DFT results

## ScInO<sub>3</sub> (No. 167)
r²SCAN results
atomic volume: 12.3 A^3/atom

## Ag<sub>2</sub>GeS<sub>3</sub> (No. 9)
LDA results
atomic volume: 20.8 A^3/atom
experiment: Ag2GeS3 (Cmc21): volume 22.06 Å³/atom (diffraction)

## AlB<sub>3</sub>As<sub>4</sub> (No. 215)
HSE06 results
theoretical band-gap energy: 1.51 eV

## SbBN<sub>2</sub> (No. 146)
MACE-MPA-0+D3(BJ) (machine-learned potential) results
min. optical phonon freq. at Γ (imag. as negative): -47.34 1/cm

## MgIn<sub>3</sub> (No. 139)
SevenNet-l3i5 (machine-learned potential) results
atomic volume: 25.8 A^3/atom

## trigonal W2SSeTe2 (P3m1), at p = 0.5 GPa
LDA results
CBM effective mass: 0.43 m0

## Ga2Al2SnO8 (C2/m), +3% uniaxial strain along [001]
PBE results
remark: doubtful
hole effective mass (harmonic mean over directions): 2.786 m0

## TiTaRuCo5 (Pmm2), +2% biaxial strain in the (100) plane
PBEsol results
remark: doubtful: it relaxed to a cell whose proportions differ from the given one's by over 8%
atomic volume: 12.0 A^3/atom

## BaSrIn2O5 (Cc), +0.5% uniaxial strain along [100]
PBE results
strain energy: 0.112 meV/atom
uniaxial tensile stress (negative in compression): 0.418 GPa

## ordered Ge<sub>2.5</sub>Si<sub>0.5</sub>N<sub>4</sub> (No. 216), +3% [111] uniaxial strain
PBEsol results
remark: doubtful
hole effective mass (harmonic mean over directions): 1.009 m0

## NiPt<sub>2</sub> (No. 225)
EAM (force field) results
atomic volume: 14.7 A^3/atom

## Cu<sub>2</sub>FeSiTe<sub>4</sub> (No. 42), biaxially strained by -1.6% in the (001) plane
PBEsol results
a: 8.176 Å
b lattice parameter: 8.201 Å
lattice constant c: 11.94 Å
mass per unit volume: 5.987 g/cm^3
mean NN distance: 2.526 Å
shortest Cu nearest-neighbour distance: 2.519 Å